Calculated properties

r2SCAN+rVV10 predicts that LiIO4·3H2O (space group P6_3mc, hexagonal) has a bulk modulus of 28 GPa.
r2SCAN+U gives MgCo2Mn2O8 (space group Imm2, orthorhombic) a density of 4.77 g/cm³ and an energy above competing phases of 31 meV/atom.
r2SCAN+rVV10 predicts that BaRh2Ge4S6 (space group Pbca, orthorhombic) has a shear modulus of 52 GPa and a Young's modulus of 129 GPa.
r2SCAN predicts that ZnTeO4 (space group F-43m, cubic) has a calculated band gap of 2.63 eV.
r2SCAN gives potassium dioxide (space group C2/c, monoclinic) a formation energy of -0.89 eV per atom. In the lab, KO2 (I4/mmm) shows a formation enthalpy of -284.93 kJ/mol, or -0.98437 eV/atom (298 K).
diffusion Monte Carlo on cohesion (with LDA's fixed nodes, against r2SCAN) predicts that Ba8Sb4H2O (space group I4/mmm, tetragonal) has a correction by diffusion Monte Carlo to the cohesive energy of -0.12 eV per atom.
G0W0@r2SCAN gives K2Sn2S5 (space group C2/c, monoclinic) a calculated excess of the least direct gap over the band gap by G0W0, before the exciton of 0.21 eV.
r2SCAN predicts that Ge(TeO3)2 (space group P2_1/c, monoclinic) has a shear modulus of 25 GPa and a Young's modulus of 62 GPa.
HSE06 predicts that RbYMnWO6 (space group P2_1, monoclinic) has a calculated least direct gap of 3.40 eV and a calculated band gap with spin-orbit coupling of 3.18 eV.
r2SCAN+rVV10 gives bismuth oxysulfide (space group Pnnm, orthorhombic) a formation energy of -1.11 eV per atom.
HSE06 gives potassium scandium diphosphate (space group P2_1/c, monoclinic) a calculated band gap of 7.11 eV.
r2SCAN+DMFT at 600 K with a fixed double counting predicts that FeAl5 (space group I4/mcm, tetragonal) (double counting: fixed, kelvin: 600) has a magnetic ions' share of the states at the poorer edge of the gap by DMFT, taken as 0 if there is no gap or a wide band sets it of 0.00 %.
r2SCAN predicts that ordered MgTe0.5Se0.5 (11-20) (space group R3m, rhombohedral) has a surface energy of 0.40 J/m².
r2SCAN+rVV10 gives sulvanite-type Cu3NbTe4 a shear modulus of 25 GPa and a Young's modulus of 62 GPa.
r2SCAN predicts that Th2NiP2 (10-14) (space group P6_3/mmc, hexagonal) (nonmagnetic calculation) has a surface energy of 1.47 J/m².
HSE06 gives Na2MnSnS4 (space group I-4) a calculated least direct gap of 3.09 eV, a calculated band gap with spin-orbit coupling of 3.09 eV, a density of 2.78 g/cm³ and an energy above competing phases of 1 meV/atom. As measured, NaSn0.5Mn0.5S2 (alloy, trigonal, R-3m) has a band gap of 0.7 eV.
r2SCAN+U gives SrV4O8 (space group P2_1/c, monoclinic) a magnetic moment of 0.46 μB per atom.
r2SCAN predicts that Hf3Zr2Ni2 (space group Cmmm, orthorhombic) has a bulk modulus of 117 GPa.
HSE06 gives Hf(CN2)2 (space group Pbcn) a calculated least direct gap of 4.14 eV.
HSE06 gives ordered CdTe0.25Se0.75 (space group Pmm2, orthorhombic) a calculated least direct gap of 1.28 eV and a calculated band gap with spin-orbit coupling of 1.14 eV.
r2SCAN gives Ta2NbC2 (space group C2/c, monoclinic) a magnetic moment of 0.00 μB per atom.
r2SCAN+rVV10 predicts that tetragonal sodium thiophosphate has a formation energy of -1.06 eV per atom.
PBEsol gives rock-salt zirconium mononitride (space group Fm-3m, cubic) a formation energy of -1.93 eV per atom. When it is measured, the formation enthalpy is -87 kcal/mol, or -1.89 eV/atom (298 K).
diffusion Monte Carlo on cohesion (with LDA's fixed nodes) predicts that AsSe2 (space group C2) has a cohesive energy by diffusion Monte Carlo of 2.693 eV per atom.
HSE06 gives CaSi7N10 (space group Pc) a calculated least direct gap of 5.23 eV.
r2SCAN gives the (001) surface of stannite Cu2BeSnSe4 (space group I-42m) a surface energy of 0.39 J/m².
r2SCAN predicts that Ti3CAs (space group Cmcm, orthorhombic) has a bulk modulus of 173 GPa.
r2SCAN+rVV10 predicts that Hf15SiO32 (101) (space group P-4m2, tetragonal) has a surface energy of 1.58 J/m².
HSE06+D3 gives As4S3 (space group Pnma) a volume of 24.3 Å³ per atom. In the lab, it shows a volume of 26.28 Å³/atom (diffraction).
r2SCAN+rVV10 predicts that Al2SiTe (space group P-4m2) has a shear modulus of 34 GPa and a Young's modulus of 85 GPa.
diffusion Monte Carlo on cohesion (with LDA's fixed nodes) predicts that BaCaMgP2 (space group Cmc2_1, orthorhombic) has a cohesive energy by diffusion Monte Carlo of 3.60 eV per atom.
r2SCAN predicts that InSn4Te5 (space group R-3m) has a magnetic moment of 0.00 μB per atom.